## ZrNi7Si8 [Cmmm]
GGA-PBEsol results
density of states within about 0.4 eV of the Fermi level: 0.438 states/eV per atom

## Ta$_2$TiVC$_4$ [P2/m], +3% biaxial strain in the (001) plane, other dimensions held
LDA (VWN) results
density of states within about 0.2 eV of the Fermi level: 0.435 states/eV per atom

## Hf6TaC7 [R-3m]
SevenNet-0 (machine-learned potential) results
bulk modulus: 261 GPa

## barium aluminum tantalate (Ba$_2$AlTaO$_6$) [Fm-3m]
WC results
remark: doubtful
hole mass (harmonic mean over directions): 1.213 m_e

## Ga$_3$AlAs$_4$ [P3m1], +1.5% biaxial strain in the (0001) plane
PBE0@PBE results
calculated band gap: 1.86 eV
measured: Ga0.75Al0.25As (alloy, F-43m): band gap 1.81 eV (film, 300 K, direct, reflectivity)

## rocksalt sodium fluoride [Fm-3m], +2% uniaxial strain along [110]
MACE-MPA-0 (machine-learned potential) results
lowest optical phonon at the zone centre (negative if imaginary): 188.7 cm⁻¹

## PtNiGeSi [Pmn21], +1% uniaxial strain along [010]
GGA-PBE results
calculated band gap: 0.00 eV

## Pb$_2$RuTaO$_6$ [P4/mmm], +2% uniaxial strain along [001]
DFT-LDA results
net magnetic moment: 0.08 μB per atom

## NaCrNbS4 [P2/m]
GGA-PBE results
formation energy: -0.99 eV per atom

## half-Heusler NiFeSb
r2SCAN meta-GGA results
remark: not the ground state
lowest optical phonon at the zone centre (negative if imaginary): 179.1 cm⁻¹

## beta-gallium selenide [P6$_3$/mmc], -0.8% biaxial strain in the (0001) plane
vdW-DF-cx results
volume: 24.6 Å³ per atom
measured: unstrained GaSe (P63/mmc): volume 24.13 Å³/atom (diffraction)

## CaMg2Bi2 [P-3m1], +3% uniaxial strain along [0001]
r2SCAN meta-GGA results
mean transverse strain: -0.529 %